Crystal	Space group	lab value	Theory	Result
Mg(SO3F)2·2H2O	P-1, No. 2	-	HSE06+D3	computed least direct gap 8.01 eV; density 2.28 g/cm³; energy above competing phases 32 meV/atom
Rb2GeH6	Fm-3m, No. 225	-	HSE06	computed least direct gap 2.61 eV
FeNbO4 (iron(III) niobate)	Pnc2, No. 30	FeNbO4 (alloy, Pbcn): band gap 2.08 eV (photoelectrochemical spectral response)	HSE06	computed least direct gap 3.67 eV
Li4I3Br	I-42m, No. 121	-	HSE06	computed least direct gap 5.36 eV
BaSrSF2	P3m1, No. 156	-	HSE06	computed least direct gap 4.74 eV; density 4.28 g/cm³
RbAlTi2O6	Cmcm	-	r2SCAN+rVV10	computed least direct gap 3.57 eV
LiNbO3	C2/m	LiNbO3 (R3c): smallest direct gap 4.12 eV (optical absorption)	HSE06	computed least direct gap 4.54 eV
KYS2	R3m, No. 160	-	HSE06	computed least direct gap 4.17 eV; density 3.06 g/cm³; energy above competing phases 27 meV/atom
RbAu2As	Pnma, No. 62	-	HSE06	computed least direct gap 2.04 eV
inverse perovskite LiSrF3	-	-	HSE06	computed least direct gap 9.55 eV
Rb2RaBr4	I-42d, No. 122	-	HSE06	computed least direct gap 5.41 eV
BaMgH4	Cmcm, No. 63	-	HSE06	computed least direct gap 3.60 eV
NaAgI2	Cmmm, No. 65	-	HSE06	computed least direct gap 2.38 eV
K2HgSnTe4	I-42m	-	HSE06	computed least direct gap 1.46 eV
LiCoAsO4 (lithium cobalt arsenate)	Imma, No. 74	-	r2SCAN+U	computed least direct gap 2.83 eV
Ruddlesden–Popper Cs2PbI2Cl2	-	optical gap 3.04 eV	HSE06	computed least direct gap 3.17 eV
Zn2GeSe4	I-4	-	HSEsol	computed least direct gap 2.02 eV; density 5.31 g/cm³; energy above competing phases 14 meV/atom
CuPt-ordered InGaAs2	R3m	Ga0.5In0.5As (alloy, F-43m): band gap 0.81 eV	HSE06	computed least direct gap 0.50 eV
SiO2 (silica)	Pn-3m, No. 224	SiO2 (P42/mnm): optical gap 8.75 eV (single crystal, 290 K, optical absorption threshold); SiO2 (hexagonal): density 2650 kg/m³ (298 K)	r2SCAN0	computed least direct gap 9.06 eV; density 3.78 g/cm³
AgInF4	C2/c, No. 15	-	HSE06	computed least direct gap 3.03 eV
Cs3TaTe4	P-421c, No. 114	-	HSE06	computed least direct gap 2.34 eV
Li2S2 (lithium disulfide)	Pnnm, No. 58	-	HSE06	computed least direct gap 3.26 eV
LiBeF3 (lithium trifluoroberyllate)	Pbca, No. 61	-	r2SCAN0	computed least direct gap 12.16 eV; density 2.66 g/cm³; energy above competing phases -1 meV/atom
Na2CaSbH	P4/mmm, No. 123	-	HSE06	computed least direct gap 2.12 eV